{"formula": "Fm-3m Li3Sb(111) on Pnma Ca2Ge(001)", "xc": "r2SCAN+rVV10 with HSE06 band edges", "barrier height for holes going from Li3Sb to Ca2Ge [eV]": -0.333, "barrier height for electrons going from Ca2Ge to Li3Sb [eV]": 0.00101}
{"formula": "SnTe (110) [Fm-3m] on top of BaSiN2 (010) [Cmce]", "xc": "r2SCAN+rVV10", "work of separation [J/m2]": 0.504, "minimum interfacial distance [Å]": 3.63, "interface dipole (ID) [eV]": 2.13}
{"formula": "PtSe2/PtTe2 bilayer", "xc": "HSE06 with r2SCAN's spin-orbit shift", "calculated band gap of PtTe2 [eV]": 0.646, "calculated band gap of PtSe2 [eV]": 1.74}
{"formula": "Ge/In0.1875Ga0.8125As0.6875Sb0.3125 on GaAs0.8125Sb0.1875(110)", "xc": "HSE06+SOC", "barrier height for holes going from Ge to In0.1875Ga0.8125As0.6875Sb0.3125 [eV]": 0.187, "calculated band gap of Ge [eV]": 0.429, "calculated band gap of In0.1875Ga0.8125As0.6875Sb0.3125 [eV]": 0.734}
{"formula": "MoNiP", "sg": "#189", "experimental value": "volume 12.24 Å³/atom (diffraction)", "xc": "r2SCAN", "volume [Å³/atom]": 12.1}
{"formula": "Mg3Sb2 (0001) [P-3m1] covered by Al (100) [Fm-3m], fit 2", "xc": "r2SCAN+rVV10 with HSE06 band edges", "remark": "this method failed a lab check: a barrier's change between two metals on one substrate", "n-type Schottky barrier height [eV]": 0.436, "p-type Schottky barrier height [eV]": 0.0820}
{"formula": "LiH (100) [Fm-3m] covered by LaGa2 (10-12) [P6/mmm]", "xc": "r2SCAN+rVV10 with HSE06 band edges", "remark": "this method failed a lab check: a barrier's change between two metals on one substrate", "n-type Schottky barrier height [eV]": 0.913, "p-type Schottky barrier height [eV]": 3.05}
{"formula": "ZnCl2 (010) [Pna2_1] on a CdTe (110) [F-43m] substrate", "xc": "r2SCAN+rVV10 with HSE06 band edges", "barrier height for holes going from ZnCl2 to CdTe [eV]": -2.42, "barrier height for electrons going from CdTe to ZnCl2 [eV]": 1.85}
{"formula": "AlGaAs2 (100) [P-4m2] [zincblende (110)] on a Mg2Sn (110) [Fm-3m] substrate", "xc": "r2SCAN+rVV10 with HSE06 band edges", "barrier height for holes going from AlGaAs2 to Mg2Sn [eV]": -0.759, "barrier height for electrons going from Mg2Sn to AlGaAs2 [eV]": 0.950}
{"formula": "Rh (100) [Fm-3m] on top of AlGaN2 (010) [Pmc2_1] [wurtzite (10-10)]", "xc": "r2SCAN+rVV10", "remark": "this method failed a lab check: work of separation", "work of separation [J/m2]": 3.01}
{"formula": "NiSb2 (101) [Pnnm] on top of MgSb2O6 (100) [P4_2/mnm]", "xc": "r2SCAN+rVV10", "remark": "this method failed a lab check: work of separation", "work of separation [J/m2]": 0.970}
{"formula": "MoS2 (0001) [P6_3/mmc] on top of AlInP2 (100) [P-4m2] [zincblende (110)], fit 3", "xc": "r2SCAN+rVV10", "work of separation [J/m2]": 0.279, "minimum interfacial distance [Å]": 3.24, "interface dipole (ID) [eV]": 0.0518}
{"formula": "C (110) [Fd-3m] covered by Al (111) [Fm-3m], fit 3", "experimental value": "Al on C (diamond): Schottky barrier for holes 0.98 eV (polycrystal, 298 K, as-grown hydrogenated surface, p-type surface-conducting CVD film)", "xc": "r2SCAN+rVV10 with HSE06 band edges", "remark": "this method failed a lab check: a barrier's change between two metals on one substrate", "n-type Schottky barrier height [eV]": 4.39, "p-type Schottky barrier height [eV]": 0.917}
{"formula": "BN (0001) [P6_3/mmc] on a SrMg2N2 (10-11) [P-3m1] substrate", "xc": "r2SCAN+rVV10 with HSE06 band edges", "barrier height for holes going from BN to SrMg2N2 [eV]": -3.57, "barrier height for electrons going from SrMg2N2 to BN [eV]": -1.00}
{"formula": "Ge–GaAs0.6875Sb0.3125 heterointerface, pseudomorphic on GaAs(110)", "xc": "HSE06+SOC", "barrier height for holes going from Ge to GaAs0.6875Sb0.3125 [eV]": 0.122, "calculated band gap of Ge [eV]": 0.711, "calculated band gap of GaAs0.6875Sb0.3125 [eV]": 0.940}
{"formula": "Li3Zn2Be8B3O16", "sg": "Pc", "case": "(120) surface", "xc": "r2SCAN", "E_surf [J/m2]": 1.12}